RbInPH (space group P63mc, hexagonal)
functional: mBEEF
m_e*: 0.15 m_0

HfPt2In (space group P4/mmm, tetragonal)
functional: DFT-r2SCAN
in-plane ρ_0 × λ (⊥ c): 12.96 10⁻¹⁶ Ω m²
ρλ along the c-axis: 13.20 10⁻¹⁶ Ω m²

LiZrRuBi (space group F-43m, cubic)
functional: PET-OMAD-S (machine-learned potential)
v_L (polycrystal): 4.394 km/s
isotropic aggregate V_S: 2.286 km/s
Debye temperature derived from elastic moduli: 294.9 K

RbSnP (space group P3m1, trigonal)
functional: DFT-PBEsol
computed direct gap E_g,dir: 0.694 eV

LuInGa2N4 (space group I-4, tetragonal)
functional: PET-MAD-S 1.6 (machine-learned potential)
remark: without LO-TO splitting
highest phonon wavenumber at q = 0 (without LO–TO splitting): 647 cm⁻¹

Nb2Mo2CN3 (space group Pm)
functional: DFT-PBEsol
Debye temperature derived from elastic moduli: 787.4 K

TiNi2Cu (space group P4/mmm, tetragonal)
functional: DFT-HSE06
computed band gap: 0.0 eV

Cs2H2FCl3 (space group Fmm2, orthorhombic), uniaxially strained by -2.4% along [100]
functional: PET-OMat-S (machine-learned potential)
V/N: 29 Å³/atom

CuSiAsTe (space group R3m, rhombohedral)
functional: DFT (LDA)
computed band gap: 0.0 eV

NiSbO2 (space group C2221, orthorhombic), uniaxially strained by +2% along [100]
functional: PBEsol+DMFT
largest lasting magnetic moment of any d shell in the paramagnetic regime: 0.920 μB
instantaneous d-shell moment (maximum over sites): 1.045 μB

Mg2ScWS3O3 (space group P1, triclinic)
functional: DFT-r2SCAN
V/N: 16 Å³/atom

CuPbSb (space group P213)
functional: PBEsol+D3(BJ)
computed band gap: 0.0 eV

CaFeRuGe2 (space group I-4m2, tetragonal)
functional: DFT-r2SCAN
V/N: 17 Å³/atom

HfTiB4 (space group P6/mmm)
functional: revTPSS
ΔH_f: -1.1 eV per atom

SrBi2O6 (space group P-31m, trigonal)
functional: r²SCAN+D4
V/N: 16 Å³/atom
expt.: volume = 15.77 Å³/atom (diffraction)

Cl3F (space group Cmc21, orthorhombic), at a pressure of 2 GPa
functional: rVV10
computed band gap: 1.7 eV